First-principles data

DFT (LDA) predicts that substitutional Sr on the La site (SrLa) (next to 4 F and 3 N) in monoclinic La2Y2N3F3 [Pm] (doped with 25% strontium) (remark: doubtful) has a total spin moment per cell of 0.001 μ_B and a maximum site-projected spin moment of 0.000 μ_B.
DFT (r2SCAN) predicts that orthorhombic WMoO4(010) [Cmmm] (10.5 Å thick film) has a calculated VBM–CBM gap of 0.0 eV.
DFT-PBE gives orthorhombic AlB2P3 [Cmc21] a unit-cell parameter a of 10.33 Å, a cell parameter along the b axis of 5.952 Å and a c-axis length of 5.615 Å.
hybrid DFT (HSE06) gives Al substituting for Ge (site 2 of 2) in Ge2SiN4 [P21/m] (1 in 8) a calculated largest spacing between adjacent energy levels near the Fermi level of 3.628 eV, a calculated energy gap between occupied and unoccupied states of 0.000 eV, a total spin moment per cell of 1 μ_B and a maximum site-projected spin moment of 0.218 μ_B.
hybrid DFT (HSE06) predicts that an atomically thin sheet of rhombohedral BiSbTe3 [R3m] (2 layers thick) has a calculated VBM–CBM gap of 0.7 eV.
DFT (r2SCAN) gives rhombohedral TaW6Mo [R-3m] a unit-cell parameter a of 4.506 Å and a c-axis length of 22.04 Å.
DFT (LDA) predicts that orthorhombic MgPb(100) [Pmma] (10.7 Å thick film) has a WF of 3.7 eV.
DFT (LDA) predicts that C substituting for B in MgTiB4 [P6/mmm] (6.25% C) has an electronic DOS in a window of about ±0.4 eV centered on the Fermi energy of 0.190 states/eV per atom.
DFT (r2SCAN) gives substitutional Co on the Ni site (CoNi) in cubic NiCu2 [Fm-3m] (1-in-8 replacement) (remark: doubtful: the moment doesn't fit the electron count, so bands are partly filled on this k-mesh) a total spin moment per cell of 2.857 μ_B and a maximum site-projected spin moment of 1.923 μ_B.
DFT (LDA) predicts that orthorhombic LiSi2N3(110) [Cmc21] (13.7 Å thick film) has an ionization energy of 5.8 eV.
DFT-PBE gives orthorhombic Ag3Cl2Br(100) [Immm] (6.0 Å thick film) a surface energy σ of 0.3 J/m2.
HSE06@PBE gives ferroelectric sodium nitrite(010) (11.0 Å thick film) a calculated smallest direct gap of 4.004 eV. In experiments on bulk NaNO2 (Imm2), the optical gap is 3.22 eV (77 K, optical absorption onset).
DFT-PBE predicts that monoclinic HfTiMo2C4(010) [C2/m] (7.8 Å thick film) has a surface energy σ of 2.9 J/m2.
DFT-PBEsol gives substitutional Co on the Pt site (CoPt) in orthorhombic MnFePtNi5 [Immm] (1-in-4 replacement) a substitutional energy of 0.5 eV.
DFT-PBE gives B2 PdCu(110) [Pm-3m] (6.4 Å thick film) a surface energy σ of 1.4 J/m2.
DFT-PBEsol gives MgCd2ZnTe2Se2 [P1] a formation enthalpy of -0.6 eV per atom.